DFT (PBE) gives KLiBeCl4 in Ama2 a magnetic moment per atom of 0.00 μ_B/atom. r2SCAN meta-GGA predicts that NaAg3Bi2O6 in C2/c has a heat of formation of -0.87 eV atom⁻¹. DD-r2SCANH with spin-orbit coupling predicts that ordered Mg0.75Zn0.25S in Pmn2_1 has a calculated band gap of 5.24 eV. r2SCAN meta-GGA predicts that LuInN2 in R-3m has a heat of formation of -0.99 eV atom⁻¹. HSE06 hybrid DFT predicts that Cs3TaS4 in Pnma has a mean atomic volume of 37.4 Å³/atom. When it is measured, the volume is 35.46 Å³/atom (153 K, diffraction). r2SCAN+rVV10 gives CaHgI3 in P-31m a magnetic moment per atom of 0.00 μ_B/atom. r2SCAN meta-GGA predicts that Mn2Be3Ga in R-3m has a heat of formation of -0.17 eV atom⁻¹. r2SCAN+U gives Fe(SO4)F in C2/c a mean atomic volume of 11.9 Å³/atom. r2SCAN+U+rVV10 predicts that Co2(PO4)F in C2/c has a degree of spin polarisation of a current flowing in the best direction of 0.0 %, a largest altermagnetic splitting between spin-up and spin-down bands of 0.00 eV, a mean altermagnetic band splitting of 0.000 eV and an altermagnetic (AM) stabilisation energy ΔE = min(E_non-AM) − min(EAM) of -1.0 meV per magnetic atom. r2SCAN meta-GGA predicts that Mn4FeCo7Si4 in Amm2 has a crystallographic density Dx of 7.51 g/cm3, a ΔE vs. competing phases of 20 meV atom⁻¹, a crystal binding energy relative to isolated atoms of 4.78 eV atom⁻¹ and a Fermi-level density of states of 0.25 per eV per atom. r2SCAN+rVV10 predicts that NpOs2 in Fm-3m has a maximum local moment m_max of 2.38 μ_B, a Js of 0.37 T, an unsigned degree of spin polarisation at EF of 49 % and an energy by which FM order is favored over the best competing order of 45 meV per magnetic atom. When NpOs2 (Fd-3m) is measured, the ordered moment is 0.4 μB (polycrystal, for Np, Mössbauer hyperfine field) and the net moment is 0.147 μB/atom (extrapolated to zero field, by magnetisation measurements, on a polycrystal). r2SCAN+rVV10 predicts that Tl4HgSeS2 in C2/m has a crystallographic density Dx of 8.17 g/cm3, a ΔE vs. competing phases of 41 meV atom⁻¹ and a crystal binding energy relative to isolated atoms of 2.72 eV atom⁻¹.